First-principles data

[LDA] Mn3RuSi4Y2 (P-4m2, tetragonal): density of states within about 0.2 eV of the Fermi level = 0.495 states/eV per atom, spin polarisation near the Fermi level = -13.05 %, largest spin moment on one atom = 2.194 μB
[HISS] CoFe10Mn (P-1, triclinic): calculated band gap = 0.00 eV
[GGA-PBEsol] NiAs-type NbS, P = 7.5 GPa: volume = 14.6 Å³ per atom [observed: NbS (P63/mmc) at ambient pressure: volume = 15.42 Å³/atom (diffraction)]
[HSEsol] HfO3Sr (P6_3mc, hexagonal), P = 15 GPa: calculated band gap = 3.85 eV [observed: HfO3Sr (cubic perovskite, Pm-3m) at ambient pressure: band gap = 6.1 eV]
[r²SCAN] Mo4N3 (I4/mmm): calculated band gap = 0.00 eV
[HSE06+D3(BJ)] HfO6Zr (Pm, monoclinic): calculated band gap = 5.45 eV
[vdW-DF2] Ge4SSeTe2 (C2/m, monoclinic): calculated band gap = 0.79 eV
[HSE12] Cu4Si (I4/m, tetragonal): calculated band gap = 0.00 eV
[r²SCAN] AuBa4Co2Zn (P-6m2, hexagonal), lattice fixed to that of Ba4Rh2AuZn: density of states within about 0.2 eV of the Fermi level = 1.227 states/eV per atom, spin polarisation near the Fermi level = -46.28 %, largest spin moment on one atom = 1.950 μB
[HSE06] GeP4S7 (P-3m1, trigonal): calculated band gap = 0.52 eV
[PET-OMat-S (machine-learned potential)] HfZrW4Mo2C6 (Pm): lowest optical phonon at the zone centre (negative if imaginary) = 54.92 cm⁻¹
[HSE06] P2Pd (Pa-3, cubic): calculated smallest direct gap = 1.074 eV
[GGA-PBEsol] AgGa5In (P4/mmm, tetragonal), (110)-plane biaxial strain: +2.4%: density of states within about 0.2 eV of the Fermi level = 0.360 states/eV per atom, mean in-plane stress, positive in tension = 0.886 GPa
[LDA] Pt2S2SeTe (P1), P1 order with 50% unlike pairs (remark: doubtful: it includes the strain energy of another functional's geometry): energy of formation = -0.38 eV per atom
[HSE06+D3] AlInS2Se (Cmc2_1, orthorhombic), (010)-plane biaxial strain: +1.5%: calculated band gap = 2.47 eV
[HSE06] AgK2LiO4Pb (Cm, monoclinic): calculated smallest direct gap = 1.533 eV